DFT results

- layered perovskite O$_4$Sr$_2$Ti, H$_\text{O}$ defect (next to 1 Ti), site fraction 1/20: HSE calculated largest energy gap near the Fermi level 3.345 eV, calculated highest occupied to lowest unoccupied eigenvalue gap 0.000 eV [expt.: undoped O4Sr2Ti (Ruddlesden-Popper n=1 layered perovskite, tetragonal, I4/mmm): band gap 3.33 eV (powder, UV-Vis diffuse reflectance)]